TiSi2O6 (P-31m) | DFT-r2SCAN (remark: without LO-TO splitting) | highest phonon wavenumber at q = 0 (without LO–TO splitting): 830 cm-1
Ge4PbC3 (P3m1), with the lattice vectors of Ge4SnC3 | MACE-MPA-0 (machine-learned potential) (remark: without LO-TO splitting) | highest phonon wavenumber at q = 0 (without LO–TO splitting): 625 cm-1
VGaO2 (R-3m) | DFT-r2SCAN (remark: doubtful: the cells may be in different spin or electronic states, so their differences needn't come from the stated change; without LO-TO splitting) | highest phonon wavenumber at q = 0 (without LO–TO splitting): 602 cm-1
PbBiO2F (P2_1/m), uniaxial [001] strain of +0.75% | DFT-PBEsol (remark: without LO-TO splitting) | highest phonon wavenumber at q = 0 (without LO–TO splitting): 467 cm-1
MnCo2Zn4 (R-3m), with the lattice vectors of MnCo2Al4 | DFT-PBEsol (remark: doubtful: the cells may differ in a second way, such as a distortion that only some of them made, so their differences needn't come from the stated change; without LO-TO splitting) | highest phonon wavenumber at q = 0 (without LO–TO splitting): 254 cm-1
ordered BaSi0.5Ge0.5 (Amm2) | MACE-MPA-0 (machine-learned potential) (remark: without LO-TO splitting) | highest phonon wavenumber at q = 0 (without LO–TO splitting): 223 cm-1
Cs2SrF4 (I4/mmm), -0.5% biaxial strain in the (001) plane | DFT-r2SCAN (remark: without LO-TO splitting) | highest phonon wavenumber at q = 0 (without LO–TO splitting): 384 cm-1
MgMn2Se2Te (Imm2), on the lattice of MgZn2Se2Te | DFT-PBEsol (remark: without LO-TO splitting) | highest phonon wavenumber at q = 0 (without LO–TO splitting): 300 cm-1
Au2SiSe3 (Cmc2_1) | DFT-r2SCAN (remark: without LO-TO splitting) | highest phonon wavenumber at q = 0 (without LO–TO splitting): 433 cm-1
InGaAl4As6 (P3m1) | DFT-PBEsol (remark: without LO-TO splitting) | highest phonon wavenumber at q = 0 (without LO–TO splitting): 373 cm-1
ScMo5 (C2/m), biaxially strained by +1.5% in the (001) plane, cell otherwise fixed | DFT-r2SCAN (remark: without LO-TO splitting) | highest phonon wavenumber at q = 0 (without LO–TO splitting): 280 cm-1
AgCuIn (I4mm) | DFT-r2SCAN (remark: doubtful: it relaxed to a cell whose proportions differ from the given one's by over 8%; without LO-TO splitting) | highest phonon wavenumber at q = 0 (without LO–TO splitting): 146 cm-1
Mg2Hg5STe6 (R3m) | DFT-r2SCAN (remark: without LO-TO splitting) | highest phonon wavenumber at q = 0 (without LO–TO splitting): 356 cm-1
cubic perovskite LiTaO3 | DFT-r2SCAN (remark: without LO-TO splitting) | highest phonon wavenumber at q = 0 (without LO–TO splitting): 608 cm-1
perovskite GdScO3, uniaxial [001] strain of -1% | DFT-r2SCAN (remark: without LO-TO splitting) | highest phonon wavenumber at q = 0 (without LO–TO splitting): 667 cm-1 [experiment: unstrained GdScO3 (Pnma): highest zone-centre phonon 669 cm⁻¹ (single crystal, polarized Raman scattering at room temperature)]
K2Li2SeTe (P4mm), +2.4% uniaxial strain along [110] | r²SCAN+D3(BJ) (remark: without LO-TO splitting) | highest phonon wavenumber at q = 0 (without LO–TO splitting): 353 cm-1
Ti2Mo2C3 (C2/m), +2.25% (001) biaxial strain | DFT-PBEsol (remark: without LO-TO splitting) | highest phonon wavenumber at q = 0 (without LO–TO splitting): 725 cm-1
Sc2GaAlN4 (P4/mmm) | BEEF-vdW (remark: without LO-TO splitting) | highest phonon wavenumber at q = 0 (without LO–TO splitting): 713 cm-1
MgLuZn (P-62m) | DFT-PBEsol (remark: without LO-TO splitting) | highest phonon wavenumber at q = 0 (without LO–TO splitting): 271 cm-1
Li3TaSSe3 (R3m) | DFT-PBEsol (remark: without LO-TO splitting) | highest phonon wavenumber at q = 0 (without LO–TO splitting): 447 cm-1
BiInSb2S6 (Cm), at 2 GPa | PET-OMat-S+D3(BJ) (machine-learned potential) (remark: without LO-TO splitting) | highest phonon wavenumber at q = 0 (without LO–TO splitting): 299 cm-1
PtIrCu2 (Fm-3m) | DFT-PBEsol (remark: without LO-TO splitting) | highest phonon wavenumber at q = 0 (without LO–TO splitting): 237 cm-1
AlIn3S2Se4 (Cm) | DFT-PBEsol (remark: without LO-TO splitting) | highest phonon wavenumber at q = 0 (without LO–TO splitting): 468 cm-1
VRh (Pm-3m) | PET-OMat-S (machine-learned potential) (remark: without LO-TO splitting) | highest phonon wavenumber at q = 0 (without LO–TO splitting): 87 cm-1
LaFeF6 (Fm-3m), biaxially strained by +1.6% in the (110) plane, cell otherwise fixed | DFT-PBEsol (remark: without LO-TO splitting) | highest phonon wavenumber at q = 0 (without LO–TO splitting): 563 cm-1
Ga2Al2N3As (Cmm2) | MACE-MPA-0 (machine-learned potential) (remark: without LO-TO splitting) | highest phonon wavenumber at q = 0 (without LO–TO splitting): 545 cm-1
NaTlCdS2 (C2/m) | DFT-r2SCAN (remark: without LO-TO splitting) | highest phonon wavenumber at q = 0 (without LO–TO splitting): 254 cm-1
Ruddlesden–Popper Sr3Ti2O7, -0.8% (001) biaxial strain | DFT-PBEsol (remark: without LO-TO splitting) | highest phonon wavenumber at q = 0 (without LO–TO splitting): 674 cm-1
Cd4HgSeTe4 (I-4), uniaxial [110] strain of -2.4% | Stillinger-Weber (force field) (remark: without LO-TO splitting) | highest phonon wavenumber at q = 0 (without LO–TO splitting): 232 cm-1
Na3In2GaO6 (P-31m), uniaxial [0001] strain of +2% | DFT-r2SCAN (remark: without LO-TO splitting) | highest phonon wavenumber at q = 0 (without LO–TO splitting): 524 cm-1
Cs2Li4Br5Cl (I-42m), at 1.5 GPa | DFT (LDA) (remark: without LO-TO splitting) | highest phonon wavenumber at q = 0 (without LO–TO splitting): 457 cm-1
Mo4Se3 (R-3m), with the lattice vectors of Bi4Se3 | rVV10 (remark: without LO-TO splitting) | highest phonon wavenumber at q = 0 (without LO–TO splitting): 162 cm-1